Calculated properties

vdW-DF-cx run on SbTe2Y3 (space group Immm) (remark: doubtful: it includes the strain energy of another functional's geometry) finished: heat of formation = -1.36 eV atom⁻¹
MACE-MPA-0 (machine-learned potential) run on BaNiZn2 (space group R-3m) finished: heat of formation = -0.19 eV atom⁻¹
PBEsol run on Cu2HfMgTe4 (space group I-42m) finished: heat of formation = -0.35 eV atom⁻¹
vdW-DF-cx run on O4SnV (space group I41md) finished: heat of formation = -2.09 eV atom⁻¹
OFR2 run on Hf3Sb (space group Pm-3n) finished: heat of formation = -0.28 eV atom⁻¹
PBEsol run on AgS2Sc (space group P3m1) finished: heat of formation = -1.24 eV atom⁻¹
MACE-MPA-0 (machine-learned potential) run on Ag2GeO6Te (space group R3) finished: heat of formation = -1.06 eV atom⁻¹
HSE06 run on In2GaP2Sb (space group P3m1) finished: heat of formation = -0.22 eV atom⁻¹
optB86b-vdW run on Al3Rh5 (space group Cmmm) (remark: doubtful: it includes the strain energy of another functional's geometry) finished: heat of formation = -0.73 eV atom⁻¹
r2SCAN+D3(BJ)-ATM run on HfSiZn2 (space group P4/mmm) finished: heat of formation = -0.34 eV atom⁻¹
r2SCAN+rVV10 run on Br6CaGe2 (space group R-3m) finished: heat of formation = -1.33 eV atom⁻¹
SCAN run on MgTiCu4 (space group F-43m) finished: heat of formation = -0.12 eV atom⁻¹
r²SCAN run on CsCdGaCl6 (space group P312) finished: heat of formation = -1.57 eV atom⁻¹
LDA run on Mo2O8PbSn (space group P21) (remark: doubtful: it includes the strain energy of another functional's geometry) finished: heat of formation = -2.03 eV atom⁻¹
rSCAN run on NiSc2Zn3 (space group R-3m) (remark: doubtful: it includes the strain energy of another functional's geometry) finished: heat of formation = -0.42 eV atom⁻¹
PET-OMat-S (machine-learned potential) run on Ga5RuSc (space group P4/mmm) finished: heat of formation = -0.44 eV atom⁻¹
PBEsol run on GaInLa2O6 (space group R-3) finished: heat of formation = -2.68 eV atom⁻¹
WC run on Pb3S2Se (space group I4/mmm) (remark: doubtful: it includes the strain energy of another functional's geometry) finished: heat of formation = -0.63 eV atom⁻¹
TPSS run on Pb4Se3SnTe2 (space group R3m) (remark: doubtful: it includes the strain energy of another functional's geometry) finished: heat of formation = -0.49 eV atom⁻¹
LDA run on NPdV3 (space group Pm-3m) finished: heat of formation = -0.81 eV atom⁻¹
SevenNet-0 (machine-learned potential) run on N2OTiZr (space group C2/m) finished: heat of formation = -1.99 eV atom⁻¹
AM05 run on ScRhCd4 (space group F-43m) finished: heat of formation = -0.08 eV atom⁻¹
HSE06 run on BaO6Ru2 (space group P-31m) finished: heat of formation = -1.30 eV atom⁻¹
PBEsol run on GePt6Si3 (space group C2/m) finished: heat of formation = -0.64 eV atom⁻¹
PET-MAD-S 1.6 (machine-learned potential) run on In4Te3 (space group R-3m) finished: heat of formation = -0.36 eV atom⁻¹; vs experiment: In4Te3 (Pnnm): formation enthalpy = -235.5 kJ/mol (powder, 298.15 K, bomb calorimetry of the reaction with Te to InTe)
r2SCAN+rVV10 run on AlCo6In2Sc3 (space group C2/m) finished: heat of formation = -0.20 eV atom⁻¹
rSCAN run on HfZr3Ga4Sb4 (space group I4mm) (remark: doubtful: it includes the strain energy of another functional's geometry) finished: heat of formation = -0.48 eV atom⁻¹
OFR2 run on Co2PtSi2 (space group P4/mbm) (remark: doubtful: it includes the strain energy of another functional's geometry) finished: heat of formation = -0.47 eV atom⁻¹
mBEEF run on Ba3OS2 (space group P-3m1) finished: heat of formation = -2.47 eV atom⁻¹
optPBE-vdW run on SrMgAl2 (space group R3m) finished: heat of formation = -0.14 eV atom⁻¹
PET-OMAD-S (machine-learned potential) run on Sr2N2Cl (space group C2/c) finished: heat of formation = -1.29 eV atom⁻¹
SevenNet-0+D3(BJ) (machine-learned potential) run on Ge2LaO7Sc (space group C2) finished: heat of formation = -2.67 eV atom⁻¹